Computed values

1. Nb13Mn8Al9 (R3m): DFT (PBE) energy of formation -0.23 eV/atom
2. AuGa2 (P-3m1): DFT (PBE) energy of formation -0.11 eV/atom
3. ordered Hf₀.₇₅Zr₀.₂₅N (Cmmm): DFT (PBE) energy of formation -1.76 eV/atom
4. iron antimonate (I4₁md): PBE+U energy of formation -1.84 eV/atom
5. TaNbCN (Pmm2): PET-OMat-S (machine-learned potential) energy of formation -0.75 eV/atom
6. Ca₂BiTaO₆ (Pmm2): revPBE energy of formation -2.26 eV/atom
7. magnesium niobate (P4̄2₁m): DFT (PBE) energy of formation -2.75 eV/atom; vs experimental value: MgNb2O6 (Pbcn): formation enthalpy -2576 kJ/mol (powder, DSC heat of reaction of MgO with Nb2O5)
8. NiAg₂In (P3m1): RPBE energy of formation 0.17 eV/atom
9. PdS2 (I41/amd): DFT (r2SCAN) (remark: doubtful: it includes the strain energy of another functional's geometry) energy of formation 0.10 eV/atom; vs experimental value: PdS2 (Pbca): formation enthalpy -18.7 kcal/mol (298 K)
10. SrAl₂HfO₆ (R32): MACE-MPA-0 (machine-learned potential) energy of formation -3.15 eV/atom
11. Al₃AsSb₂ (P3m1): LAK (remark: doubtful: it includes the strain energy of another functional's geometry) energy of formation -0.31 eV/atom
12. lutetium tantalate (P4̄m2): DFT (r2SCAN) energy of formation -3.32 eV/atom
13. ordered Ge₀.₉Si₀.₁ (R3m): DFT (PBEsol) energy of formation 0.01 eV/atom
14. CSi₃O₈ (C2/m): DFT (PBE) energy of formation -1.73 eV/atom
15. Zr₃Mo₃C₂N₄ (P3̄m1): r²SCAN+D3(BJ)-ATM energy of formation -0.52 eV/atom
16. Sn₂CdTe₃ (P3̄m1): DFT (PBEsol) energy of formation -0.29 eV/atom
17. SrCaTiSnO₆ (Pmmm): PW91 energy of formation -2.71 eV/atom
18. In₂GeSiO₇ (Cm): DFT (r2SCAN) (remark: doubtful: it includes the strain energy of another functional's geometry) energy of formation -2.19 eV/atom
19. HfZrGe2O8 (Cm): DFT (PBEsol) energy of formation -2.55 eV/atom
20. InGaAlP₃ (P3m1): rSCAN energy of formation -0.52 eV/atom
21. Al₇As₆Sb (I4̄m2): DFT (PBEsol) energy of formation -0.37 eV/atom
22. SnCdSSe (R3m): PET-OMAD-S (machine-learned potential) energy of formation -0.47 eV/atom
23. ordered Mg₀.₂₅Cd₀.₂₅Zn₀.₅S (P3m1): DFT (PBE) energy of formation -0.89 eV/atom
24. InC₆ (P6/mmm): optB88-vdW (remark: doubtful: it includes the strain energy of another functional's geometry) energy of formation 0.21 eV/atom
25. NbSi₃C₂Ge₂ (P3m1): rev-vdW-DF2 energy of formation 0.13 eV/atom
26. Cr₉FeSi₆ (I4/m): DFT (PBE) energy of formation -0.17 eV/atom
27. wurtzite aluminum antimonide: MACE-MPA-0 (machine-learned potential) energy of formation -0.17 eV/atom; vs experimental value: AlSb (F-43m): formation enthalpy -12.034 kcal/mol, or -0.26092 eV/atom (298 K)
28. Cd₂SnSe₂Te (Imm2): PET-OMat-S (machine-learned potential) energy of formation -0.40 eV/atom
29. Ge₂SbAsTe₅ (P3m1): rev-vdW-DF2 energy of formation -0.08 eV/atom
30. ordered GaP₀.₂As₀.₈ (R3m): SevenNet-0+D3(BJ) (machine-learned potential) energy of formation -0.33 eV/atom
31. BiSbAs₂O₁₀ (P1̄): WC energy of formation -0.96 eV/atom
32. tungsten triselenide (Pm3̄m): DFT (PBE) energy of formation 0.26 eV/atom